Computed values

| Crystal | Space group | Functional | Remark | Result | measured |
|---|---|---|---|---|---|
| rock-salt NaF | Fm-3m | GGA-PBEsol | - | bulk elastic modulus 49 GPa | bulk modulus 46.5 GPa (NaCl structure, 298 K, adiabatic) |
| sillenite Bi₁₂SiO₂₀ | - | optB86b-vdW | - | C33 129 GPa; C44 26.8 GPa; C66 26.8 GPa | C44 24.7 GPa (cubic, single crystal, 298 K) |
| SrIn₂O₄ | Pnma | r²SCAN | - | E_coh 4.81 eV per atom | - |
| L21 Cu₂MnAl | - | r2SCAN+D3 | - | Mn spin moment 3.69 Bohr magnetons | ordered moment 4 μB (Heusler, for Mn) |
| malayaite (CaSnSiO₅) | - | PBE0 | - | calculated electronic band gap 6.10 eV | - |
| Ba₃NiTa₂O₉ | P3̄m1 | GGA-PBE | in its own antiferromagnetic order | total magnetic moment per atom 0.00 μB per atom | - |
| FeTe₂O₅Br | P2₁/c | r2SCAN+D3 | in its own antiferromagnetic order | total magnetic moment per atom 0.00 μB per atom | - |
| delta′-LiAl₃ | Pm3̄m | r2SCAN0 | - | E_f -0.09 eV per atom | - |
| spinel LiTi2O4 | Fd-3m | RPBE | - | a-axis length 8.523 Å | a = 8.405 Å (spinel, 300 K) |
| WB₄ | P6₃/mmc | r2SCAN, Reuss's bound at 300 K | - | bulk elastic modulus 285 GPa | WB4 (hexagonal hP10, P63/mmc): bulk modulus 262.5 GPa (single crystal, 295 K, single-crystal X-ray diffraction under pressure to 54 GPa) |
| alpha-AlH₃ | - | optB88-vdW | - | E_f -0.12 eV per atom | formation enthalpy -0.0298 eV/atom (hexagonal, 298 K) |
| V | Im3̄m | GGA-PBEsol | - | a-axis length 2.959 Å | a = 3.028 Å (contains 0.038 wt% O and 0.021 wt% N, X-ray diffraction) |
| AlB2-type HfB2 | P6/mmm | RPBE | - | bulk elastic modulus 239 GPa | bulk modulus 210 GPa (298 K, derived from measured Young's and shear moduli; common value for TiB2, ZrB2 and HfB2) |
| Na₂SiO₃ | Cmc2₁ | BEEF-vdW | - | volume 13.3 Å3/atom | volume 12.58 Å³/atom (diffraction) |
| monoclinic NiP₂ | C2/c | rVV10 | - | volume 15.4 Å3/atom | volume 14.59 Å³/atom (diffraction) |
| PbAlO(BO₃) | Pnma | RPBE | - | E_f -2.15 eV per atom | - |